Calculated properties

Crystal  Symmetry  System  Functional  Remark  Result  lab value
GeSi3  R3m  -  HSEsol  -  calculated largest eigenvalue gap in the neighborhood of the Fermi level 1.117 eV; calculated E_LUMO − E_HOMO 1.117 eV  -
ordered In0.5Al0.5P0.5Sb0.5  Pmm2  -  HSE06@PBE  -  calculated largest eigenvalue gap in the neighborhood of the Fermi level 0.954 eV; calculated E_LUMO − E_HOMO 0.954 eV  -
Ruddlesden–Popper potassium tetrafluoronickelate(II)  -  neutral K interstitial, 28-atom host supercell  revPBE  -  calculated largest eigenvalue gap in the neighborhood of the Fermi level 1.346 eV; calculated E_LUMO − E_HOMO 0.000 eV  -
ordered Si0.75Ge0.25C  P-43m  -  GFN1-xTB (tight binding)  -  calculated largest eigenvalue gap in the neighborhood of the Fermi level 2.224 eV; calculated E_LUMO − E_HOMO 2.224 eV  -
Ag2AlGaTe4  I-4  neutral Al vacancy, 32-atom cell  r²SCAN+D3(BJ)  -  calculated largest eigenvalue gap in the neighborhood of the Fermi level 1.041 eV; calculated E_LUMO − E_HOMO 0.000 eV  -
HfZrTi2O8  Pmm2  neutral O interstitial, 48-atom cell  PBEsol  doubtful: the cells may differ in a second way, such as a distortion that only some of them made, so their differences needn't come from the stated change  calculated largest eigenvalue gap in the neighborhood of the Fermi level 2.399 eV; calculated E_LUMO − E_HOMO 2.399 eV  -
wurtzite aluminum nitride  -  O atom occupying a N lattice site, 2.78% O substitution  r2SCAN  -  calculated largest eigenvalue gap in the neighborhood of the Fermi level 4.623 eV; calculated E_LUMO − E_HOMO 0.000 eV  undoped AlN (wurtzite, P63mc): band gap 6.2 eV (298 K)
SnPS3  R-3  Ga atom occupying a Sn lattice site, 1 out of 6  r2SCAN  -  calculated largest eigenvalue gap in the neighborhood of the Fermi level 0.662 eV; calculated E_LUMO − E_HOMO 0.049 eV  -
SiO2  C2  -  HSE06@PBE  -  calculated largest eigenvalue gap in the neighborhood of the Fermi level 7.554 eV; calculated E_LUMO − E_HOMO 7.554 eV  SiO2 (quartz, P3121): band gap 9.0 eV (approximate)
ordered Mg0.4Cd0.2Zn0.4O  R3m  neutral Zn-site vacancy (site 1 of 2), 30-atom host supercell  PBEsol  doubtful: the moment doesn't fit the electron count, so bands are partly filled on this k-mesh  calculated largest eigenvalue gap in the neighborhood of the Fermi level 0.703 eV; calculated E_LUMO − E_HOMO 0.000 eV  -
ordered CuIn0.25Ga0.75O2  C2/m  neutral Cu-on-Ga antisite (site 1 of 2), 32-atom host supercell  HSEsol  -  calculated largest eigenvalue gap in the neighborhood of the Fermi level 1.060 eV; calculated E_LUMO − E_HOMO 0.563 eV; largest local spin magnetic moment μ_spin 0.966 μB  -
Sc5InN6  P2/m  -  PBE  -  calculated largest eigenvalue gap in the neighborhood of the Fermi level 0.532 eV; calculated E_LUMO − E_HOMO 0.532 eV  -
BaSnS2  P21/c  Sr substituting for Ba, 1 in 8  PBE  -  calculated largest eigenvalue gap in the neighborhood of the Fermi level 1.548 eV; calculated E_LUMO − E_HOMO 1.548 eV  undoped BaSnS2 (monoclinic, P21/c): band gap 2.4 eV
schiavinatoite (BNbO4)  -  neutral Nb-site vacancy, 36-atom host supercell  LDA  -  calculated largest eigenvalue gap in the neighborhood of the Fermi level 1.813 eV; calculated E_LUMO − E_HOMO 0.000 eV  -
LiCrPBr  P3m1  Te atom occupying a Br lattice site, 1 out of 9  HSE06  -  calculated largest eigenvalue gap in the neighborhood of the Fermi level 0.696 eV; calculated E_LUMO − E_HOMO 0.000 eV; total magnetization of the cell 26 μB; largest local spin magnetic moment μ_spin 3.270 μB  -
ordered In0.25Ga0.75N  P3m1  neutral Ga-site vacancy (site 3 of 3), 32-atom host supercell  HSE06  doubtful  calculated largest eigenvalue gap in the neighborhood of the Fermi level 0.975 eV  In0.25Ga0.75N (alloy, P63mc): band gap 2.55 eV (film, 105 nm, 295 K, optical transmission)
Mo2SSe3  P-6m2  -  BLYP  -  calculated largest eigenvalue gap in the neighborhood of the Fermi level 0.403 eV; calculated E_LUMO − E_HOMO 0.403 eV  -
MgO  P42/mnm  neutral Mg vacancy, 32-atom cell  revPBE  -  calculated largest eigenvalue gap in the neighborhood of the Fermi level 2.922 eV; calculated E_LUMO − E_HOMO 0.000 eV  undoped MgO (Fm-3m): band gap 7.8 eV (direct)
InGaAl4N6  Cm  -  HSE06  -  calculated largest eigenvalue gap in the neighborhood of the Fermi level 3.538 eV; calculated E_LUMO − E_HOMO 3.538 eV  -
Ga2SeS  P3m1  Zn substituting for Ga (site 4 of 8), 12.5% Zn  LDA  -  calculated largest eigenvalue gap in the neighborhood of the Fermi level 0.446 eV; calculated E_LUMO − E_HOMO 0.000 eV  -
rutile magnesium fluoride  P4_2/mnm  neutral Mg-site vacancy, 24-atom host supercell  PBE  -  calculated largest eigenvalue gap in the neighborhood of the Fermi level 7.206 eV; calculated E_LUMO − E_HOMO 0.000 eV  undoped MgF2 (P42/mnm): band gap 12.2 eV
Mg4HfN4  P-43m  neutral N interstitial, 36-atom cell  PBE  -  calculated largest eigenvalue gap in the neighborhood of the Fermi level 0.695 eV; calculated E_LUMO − E_HOMO 0.247 eV  -
rhombohedral perovskite potassium niobate  -  -  vdW-DF  -  calculated largest eigenvalue gap in the neighborhood of the Fermi level 2.135 eV; calculated E_LUMO − E_HOMO 2.135 eV  -
SnSi2O6  C2  -  BLYP  -  calculated largest eigenvalue gap in the neighborhood of the Fermi level 3.422 eV; calculated E_LUMO − E_HOMO 3.422 eV  -